Calculated properties

Formula; Space group; Case; Method; Volume per atom [Å3/atom]; lab value
monoclinic In4Ga2PAs5; C2, no. 5; under biaxial strain of -0.75% in the (001) plane; PBEsol; 25.6; -
monoclinic In2AsN; Cm, no. 8; -; PET-OMAD-S (machine-learned potential); 20.9; -
rhombohedral Mg5S2Se2Te; R3m, no. 160; -; LDA; 25.7; -
hexagonal ZrP; -; -; MACE-MPA-0 (machine-learned potential); 18.6; ZrP (Fm-3m): volume 18.30 Å³/atom (diffraction)
tetragonal SnGeO4; I-4m2, no. 119; -; RPBE; 12.8; -
orthorhombic Pb2SSe; Imma, no. 74; -; PET-MAD-S 1.6 (machine-learned potential); 28.2; -
trigonal HfWC; P3m1, no. 156; -; vdW-DF2; 14.9; -
orthorhombic PdAuSn8; C222, no. 21; -; PBE; 25.6; -
tetragonal Nb2CN; P4/mmm, no. 123; -; r2SCAN; 11.0; -
monoclinic Pt4PdNi3Si8; Pm, no. 6; under biaxial strain of -0.8% in the (001) plane; LDA; 13.4; -
orthorhombic NbTiO4; Cmmm, no. 65; -; SevenNet-l3i5 (machine-learned potential); 11.5; -
hexagonal TaWS4; P-6m2, no. 187; -0.8% [11-20] uniaxial strain; optB88-vdW; 18.8; -
hexagonal MnCo; P-6m2, no. 187; -; PBEsol; 10.1; -
tetragonal Li2TaNbO6; P4/m, no. 83; P = 6 GPa; PET-OMat-S (machine-learned potential); 11.3; -
orthorhombic Co2PtNi; Pmmm, no. 47; -; EAM (force field); 11.8; -
hexagonal YAlO3; P63/mmc; -; MACE-MPA-0+D3(BJ) (machine-learned potential); 11.9; volume 12.34 Å³/atom (diffraction)
Ta2VNbO10; Amm2; at 15 GPa; MACE-MPA-0 (machine-learned potential); 14.4; -
orthorhombic AgInPBr; I212121, no. 24; P = 2 GPa; r2SCAN; 27.1; -
rhombohedral Ti2O3; R-3c, no. 167; -; PW91; 10.5; volume 10.44 Å³/atom (diffraction)
BaCdW2O8; I-4; -; PET-MAD-S 1.6 (machine-learned potential); 14.5; -
In2Ga3AlN6; Cm; -3% biaxial strain in the (001) plane; GFN1-xTB (tight binding); 13.7; -
2H-SiC; -; -; PBE+D3(BJ); 10.2; volume 10.34 Å³/atom (diffraction)
NiAg; P-6m2; -; EAM (force field); 14.5; -
monoclinic RuCo5; P2/m, no. 10; -0.5% [010] uniaxial strain; PBE; 11.4; -
tetragonal Sr2HfTiO6; P4/mmm, no. 123; +1% [110] uniaxial strain; PBEsol; 13.0; -
rhombohedral Hg6ZnSeTe6; R3m, no. 160; +1% [0001] uniaxial strain; PBEsol; 33.0; -
trigonal Gd2O2Se; P-3m1, no. 164; -3.6% [0001] uniaxial strain; PBE; 18.0; unstrained Gd2O2Se (P-3m1): volume 17.81 Å³/atom (diffraction)
monoclinic HfTa2Nb4N7; Cm, no. 8; under biaxial strain of +1% in the (001) plane; r2SCAN; 11.2; -
monoclinic InGa3O6; Cm, no. 8; under biaxial strain of -1% in the (010) plane; SevenNet-l3i5 (machine-learned potential); 11.7; -
VHf2IrO8; Imm2; at 10 GPa; r2SCAN; 10.9; -
B2 AuZn; -; -; vdW-DF-cx; 15.1; volume 16.23 Å³/atom (diffraction)
trigonal ScInGa2O6; P-3m1, no. 164; -; SevenNet-l3i5+D3(BJ) (machine-learned potential); 11.4; -